DFT results

compound; space group; system; functional; remark; result; experimental value
Fe3Co3Mg2C2; P4mm; -0.5% uniaxial strain along [110]; DFT-PBEsol; -; average transverse strain 0.142 %; -
chalcopyrite ZnGeP2; I-42d; -; WC; -; volume 19.8 Å^3/atom; volume 20.05 Å³/atom (diffraction)
Sn2CGe; Pmn2_1, orthorhombic; pressure: 2 GPa; DFT (LDA); -; computed bandgap 0.00 eV; -
NbAlBa2O6; P4/mmm, tetragonal; -; MACE-MPA-0 (machine-learned potential); without LO-TO splitting; highest optical phonon frequency at Γ 631 1/cm; -
Ga4AlP5; Imm2; -2.4% biaxial strain in the (001) plane; revPBE+D3(BJ); -; hole effective mass (harmonic mean over directions) 0.244 m₀; -
FeCrO3; R-3, rhombohedral; +1.2% strain applied along the [0001] axis; DFT-PBE; -; average transverse strain -0.326 %; -
W3S5Se; -; nanosheet; TPSS; -; computed bandgap 1.93 eV; -
KSbO2S; P4mm, tetragonal; -; r2SCAN+D3(BJ); doubtful; density of states within about 0.2 eV of the Fermi energy 0.218 states/eV per atom; -
In2AlSc3N6; C2/m, monoclinic; -; DFT (LDA); -; volume 11.0 Å^3/atom; -
quartz-type GeO2; -; -; rigid-ion Morse (force field); -; total energy with respect to the rutile-type structure 32.71 meV/atom; -
TaBiSr2O6; P4/mmm, tetragonal; -; TPSS; -; density of states within about 0.2 eV of the Fermi energy 0.108 states/eV per atom; -
NbScO4; P-4m2, tetragonal; pressure: 8 GPa; rev-vdW-DF2; doubtful; m_e* 0.61 m₀; -